{"formula": "high quartz (silicon(IV) oxide)", "xc": "DFT-r2SCAN", "lattice constant a [Å]": 5.062, "c [Å]": 5.544, "calculated density [g/cm³]": 2.433, "nearest-neighbor distance averaged over all atoms [Å]": 1.609, "minimum distance from O to its nearest neighbors [Å]": 1.609, "longest O–X distance (X = first-shell neighbor) [Å]": 1.609, "experiment": "a = 5.038, c = 5.46 Å (high-quartz), density = 2.53 g/cm³ (β-quartz)"}
{"formula": "SnGeSe2", "case": "sheet", "xc": "DFT-PBEsol", "lattice constant a [Å]": 4.075, "unit-cell parameter b [Å]": 4.244, "nearest-neighbor distance averaged over all atoms [Å]": 2.601, "vertical distance between the top and bottom atoms [Å]": 2.675}
{"formula": "Mo6MnSe8", "sg": "R-3", "xc": "DFT-PBEsol", "lattice constant a [Å]": 9.482, "c [Å]": 11.14, "calculated density [g/cm³]": 7.250, "nearest-neighbor distance averaged over all atoms [Å]": 2.510}
{"formula": "orthorhombic Sb2Se3", "sg": "Pnma", "case": "+1% biaxial strain in the (100) plane", "xc": "r2SCAN+D3(BJ)", "lattice constant a [Å]": 11.89, "unit-cell parameter b [Å]": 4.026, "c [Å]": 11.64, "calculated density [g/cm³]": 5.724, "nearest-neighbor distance averaged over all atoms [Å]": 2.643, "minimum distance from Se to its nearest neighbors [Å]": 2.597, "experiment": "Sb2Se3 (Pnma): a = 11.781, b = 3.977, c = 11.631 Å (powder X-ray diffraction, on the paper's own axes); unstrained Sb2Se3 (orthorhombic, Pnma): density = 5.81 g/cm³ (298 K)"}
{"formula": "MgZnSSe", "sg": "P3m1", "xc": "DFT-r2SCAN", "lattice constant a [Å]": 3.998, "c [Å]": 13.12, "calculated density [g/cm³]": 3.671, "nearest-neighbor distance averaged over all atoms [Å]": 2.407, "minimum distance from Zn to its nearest neighbors [Å]": 2.333, "longest Zn–X distance (X = first-shell neighbor) [Å]": 2.457}
{"formula": "AgCuO4", "sg": "Amm2", "xc": "DFT-PBEsol", "lattice constant a [Å]": 4.288, "unit-cell parameter b [Å]": 2.932, "c [Å]": 9.941, "calculated density [g/cm³]": 6.255, "nearest-neighbor distance averaged over all atoms [Å]": 1.953, "minimum distance from Ag to its nearest neighbors [Å]": 2.008}
{"formula": "orthorhombic magnesium germanium nitride", "case": "uniaxial strain ∥ [010]: +1%", "xc": "DFT-PBEsol", "lattice constant a [Å]": 5.477, "unit-cell parameter b [Å]": 6.686, "c [Å]": 5.160, "calculated density [g/cm³]": 4.392, "nearest-neighbor distance averaged over all atoms [Å]": 1.916, "minimum distance from Ge to its nearest neighbors [Å]": 1.855, "experiment": "MgGeN2 (Pna21): a = 5.502, b = 6.625, c = 5.184 Å (293 K, powder XRD, on the paper's own axes); unstrained MgGeN2 (Pna21): density = 4.41 g/cm³ (X-ray density, X-ray powder diffraction)"}
{"formula": "grattarolaite (Fe3PO7)", "sg": "R3m", "case": "+2.4% biaxial strain parallel to (0001)", "xc": "DFT-PBE", "remark": "not the ground state", "lattice constant a [Å]": 8.382, "c [Å]": 6.844, "calculated density [g/cm³]": 3.714, "nearest-neighbor distance averaged over all atoms [Å]": 1.773, "minimum distance from P to its nearest neighbors [Å]": 1.552, "longest P–X distance (X = first-shell neighbor) [Å]": 1.592, "experiment": "unstrained Fe3PO7 (R3m): density = 4.06 g/cm³ (single crystal, 298 K, X-ray diffraction); unstrained Fe3PO7 (grattarolaite, R3m): a = 7.994, c = 6.855 Å"}
{"formula": "ErFe3C3", "sg": "P63/mmc", "xc": "DFT-PBE", "lattice constant a [Å]": 3.261, "c [Å]": 16.25}
{"formula": "H-phase Ti2AlN", "xc": "DFT-PBEsol", "lattice constant a [Å]": 2.965, "c [Å]": 13.53, "calculated density [g/cm³]": 4.411, "nearest-neighbor distance averaged over all atoms [Å]": 2.250, "experiment": "a = 2.98, c = 13.61 Å (MAX phase), density = 4.3 g/cm³ (hexagonal H phase, calculated from lattice parameters)"}
{"formula": "In4GaPAs4", "sg": "R3m", "case": "uniaxial strain ∥ [0001]: -1.2%", "xc": "DFT-PBEsol", "lattice constant a [Å]": 4.230, "c [Å]": 51.08, "calculated density [g/cm³]": 5.411, "nearest-neighbor distance averaged over all atoms [Å]": 2.543, "minimum distance from P to its nearest neighbors [Å]": 2.351, "longest P–X distance (X = first-shell neighbor) [Å]": 2.566}
{"formula": "Ta2VN3", "sg": "P-6", "case": "-0.75% biaxial strain parallel to (0001)", "xc": "DFT (LDA)", "lattice constant a [Å]": 5.019, "c [Å]": 2.811, "calculated density [g/cm³]": 12.31, "nearest-neighbor distance averaged over all atoms [Å]": 2.029, "minimum distance from V to its nearest neighbors [Å]": 2.052, "longest V–X distance (X = first-shell neighbor) [Å]": 2.052}
{"formula": "TaNbCN", "sg": "R3m", "xc": "DFT-PBEsol", "lattice constant a [Å]": 3.125, "c [Å]": 15.37, "calculated density [g/cm³]": 11.49, "nearest-neighbor distance averaged over all atoms [Å]": 2.179}
{"formula": "scandium sesquioxide", "sg": "R-3c", "case": "uniaxial strain ∥ [1-100]: -2%", "xc": "DFT-PBEsol", "lattice constant a [Å]": 5.243, "c [Å]": 14.21, "calculated density [g/cm³]": 4.006, "nearest-neighbor distance averaged over all atoms [Å]": 2.044, "minimum distance from Sc to its nearest neighbors [Å]": 2.044, "longest Sc–X distance (X = first-shell neighbor) [Å]": 2.190, "experiment": "unstrained Sc2O3 (Ia-3): density = 3.864 g/cm³ (powder, given as specific gravity)"}
{"formula": "wurtzite gallium monophosphide", "sg": "P63mc", "case": "uniaxial strain ∥ [11-20]: -0.5%", "xc": "DFT-PBEsol", "lattice constant a [Å]": 3.830, "c [Å]": 6.319, "calculated density [g/cm³]": 4.179, "nearest-neighbor distance averaged over all atoms [Å]": 2.347, "minimum distance from P to its nearest neighbors [Å]": 2.347, "longest P–X distance (X = first-shell neighbor) [Å]": 2.360, "experiment": "GaP (P63mc): a = 3.842, c = 6.335 Å (nanostructure, synchrotron X-ray diffraction); unstrained GaP (zinc blende, F-43m): density = 4.138 g/cm³"}
{"formula": "Hg2SbI", "sg": "P-6m2", "case": "at 0.5 GPa", "xc": "DFT-PBEsol", "lattice constant a [Å]": 4.126, "c [Å]": 7.799, "calculated density [g/cm³]": 9.386, "nearest-neighbor distance averaged over all atoms [Å]": 3.023, "avg. NN distance at the Hg site (7 neighbors) [Å]": 3.146}